First-principles data

With PBEsol, we obtain for Zn2PBr (No. 122) (uniaxial [001] strain of -1.5%, laterally clamped) (remark: without LO-TO splitting) a top zone-centre optical mode of 413 cm^-1.
With PBEsol+D3(BJ), we obtain for CsKS (No. 166) a hole effective mass (harmonic mean over directions) of 2.761 m_e.
Calculations on LaPt2Ge2 (No. 139) (at the lattice parameters of LaFe2Ge2) with LDA yield an average DOS within approximately ±0.2 eV of the Fermi level of 0.710 states/eV per atom.
Calculations on Lu4Pd3PtBi4 (No. 215) with r²SCAN yield a volume per atom of 24.1 Å³ per atom.
With DSH, we obtain for BiAsOS2 (No. 46) a calculated bandgap energy of 0.98 eV.
With r²SCAN, we obtain for CaCu2Sn2 (No. 12) (uniaxial strain ε = -1% along [001]) an a of 10.96 Å, a cell parameter along the b axis of 4.233 Å, a lattice constant c of 4.756 Å, a theoretical density of 6.382 g/cc, an avg. NN distance rNN of 2.663 Å and a d_min(Ca–first shell) of 3.102 Å. In experiments on CaCu2Sn2 (C2/m), a = 10.943, b = 4.222, c = 4.834 Å (diffraction, on the paper's own axes).
With mTASK, we obtain for PtAgC4N4 (No. 63) (at the lattice parameters of NiAgC4N4) an average DOS within approximately ±0.4 eV of the Fermi level of 0.267 states/eV per atom.
Calculations on RbY2CsS4 (No. 187) with HSE06 yield a theoretical density of 3.867 g/cc, an avg. NN distance rNN of 2.927 Å, an a of 4.073 Å, a lattice constant c of 15.67 Å and a mean Cs-site bond distance (CN = 6) of 3.470 Å.
Calculations on TaAuNi2 (No. 139) (at the lattice parameters of TaRhNi2) with r²SCAN yield a net magnetization of 0.00 μB/atom.
With r²SCAN, we obtain for Ge5Si3 (Pm) (+3.6% biaxial strain in the (001) plane, other dimensions held) (remark: without LO-TO splitting) a top zone-centre optical mode of 387 cm^-1.
Calculations on Sr2PbO4 (No. 139) with LDA (remark: doubtful: it includes the strain energy of another functional's geometry) yield a formation energy per atom of -2.33 eV atom⁻¹. In experiments on Sr2PbO4 (Pbam), the formation enthalpy is -1565 kJ/mol (powder, 298.15 K, isoperibol solution calorimetry in 6M HCl).
With MACE-MPA-0 (machine-learned potential), we obtain for CaPtZn2 (No. 123) a volume per atom of 18.3 Å³ per atom.